First-principles data

Within DFT (PBEsol), a sheet of PbZrBr6 (+3% biaxial strain in its plane) is found to have a theoretical E_gap of 2.78 eV.
Within B3LYP, monoclinic LuScSi₂O₇ in C2, #5 ((010)-plane biaxial strain: -0.8%) is found to have a theoretical E_gap of 7.00 eV.
tetragonal K₄OI₂ in I4/mmm, #139 ((100)-plane biaxial strain: -1%) was studied in PET-OMat-S+D3(BJ) (machine-learned potential), where its E(ε) − E(0) equals 0.831 meV per atom and its average in-plane stress (tensile positive) equals -0.406 GPa.
Within DFT (PBEsol), cubic Cu₂CoGa in Fm3̄m, #225 (remark: doubtful) is found to have an electronic density of states near the Fermi level (within about 0.2 eV) of 0.749 states/eV per atom, a mean Fermi speed of 3.871 10⁵ m/s and a near-EF spin polarization of -34.78 %.
Within PET-OMAD-S+D3(BJ) (machine-learned potential), In2Al2As2SbP in Pm (+2% biaxial strain in the (100) plane) is found to have a volume per atom of 25.8 Å³ per atom.
Ni4SnBi12 in Im-3 was studied in DFT (PBE), where its volume per atom equals 26.9 Å³ per atom.
Within PET-OMat-S (machine-learned potential), trigonal In₇AlN₃Sb₅ in P3m1, #156 is found to have a volume per atom of 27.3 Å³ per atom.
trigonal lithium metaniobate (ε_[112̄0] = -0.5%, uniaxial) was studied in HSE06@PBE, where its theoretical E_gap equals 5.46 eV. Experiment gives unstrained LiNbO3 (trigonal, R3c) a band gap of 4.2 eV (single crystal).
Ta6ZrC7 in Immm was studied in PET-OMAD-S (machine-learned potential), where its minimum optical phonon frequency ω_min at the Γ point (imaginary modes negative) equals 78.77 cm⁻¹.
Within PET-OMAD-S (machine-learned potential), cubic ScTe (scandium monotelluride) in F4̄3m, #216 is found to have a volume per atom of 33.1 Å³ per atom. Experiment gives ScTe (P63/mmc) a volume of 24.71 Å³/atom (293 K, diffraction).
Within DFT (PBEsol), trigonal PbSnNSb in P3m1, #156 is found to have a formation energy of 0.18 eV atom⁻¹.
Within hybrid DFT (HSE06), a nanosheet of InSbSTe₂ (in the BiSbSTe₂ lattice) is found to have a theoretical E_gap of 1.02 eV.
A nanosheet of Hf₂VSe₆ (-0.5% equibiaxial in-plane strain) was studied in DFT (PBE), where its net magnetization equals 0.13 Bohr magnetons per atom.
Nb2Cr2CN in P4mm (-1.5% uniaxial strain along [100]) was studied in DFT-LDA, where its electronic density of states near the Fermi level (within about 0.2 eV) equals 0.404 states/eV per atom, its E(ε) − E(0) equals 3.492 meV per atom and its stress along the uniaxial loading direction (positive for tension) equals -6.765 GPa.
Within DFT (PBEsol), monoclinic VZr₂S₂Se₄ in C2/m, #12 is found to have an electronic density of states near the Fermi level (within about 0.2 eV) of 0.546 states/eV per atom, a near-EF spin polarization of 74.91 % and a highest spin moment of any atom of 1.124 μB.
Within HSE06@PBE, LaAgW2O8 in C2/m (-3% biaxial strain in the (001) plane) is found to have a theoretical lowest direct band-gap energy E_dir of 4.759 eV.
Li4Cl3Br in C2/m (+2.4% biaxial strain in the (010) plane, other dimensions held) was studied in DFT (PBEsol), where its ⟨dNN⟩ equals 2.563 Å, its shortest center-to-vertex distance in the Li coordination polyhedron equals 2.534 Å and its maximum distance from Li to its first-shell neighbors equals 2.712 Å.
WMo3Te8 in Pmm2 (-1% uniaxial strain along [001]) was studied in rev-vdW-DF2, where its maximum distance from Mo to its first-shell neighbors equals 2.732 Å and its mean transverse normal strain equals 0.202 %.
Within r2SCAN+rVV10, hexagonal ScY₂AlO₆ in P6̄m2, #187 is found to have a CBM effective mass of 0.88 m_0.
Within DFT (PBEsol), monoclinic Ba₂LaNbO₆ in C2/m, #12 is found to have a CBM effective mass of 0.79 m_0.
Within DFT-LDA, rhombohedral MnFeOS in R3m, #160 is found to have an electronic density of states near the Fermi level (within about 0.2 eV) of 0.851 states/eV per atom, a mean Fermi speed of 2.869 10⁵ m/s, a near-EF spin polarization of -25.94 % and a highest spin moment of any atom of 4.038 μB.
cubic ZnAg₃ in Pm3̄m, #221 was studied in CHGNet 0.3.0 (machine-learned potential), where its isotropic shear modulus μ (Hill approximation) equals 15.09 GPa, its Young's modulus (Voigt–Reuss–Hill average) equals 42.86 GPa, its elastic constant C11 equals 102.0 GPa, its elastic constant C12 equals 83.72 GPa, its elastic constant C44 equals 21.07 GPa and its νH equals 0.420.
tetragonal ordered Ge₀.₅Si₀.₅C in P4̄m2, #115 was studied in DFT (PBEsol), where its CBM effective mass equals 0.30 m_0.
Within DFT (PBEsol), Mg14AgSb in P-6m2 (-2% uniaxial strain along [0001]) is found to have a volume per atom of 21.5 Å³ per atom.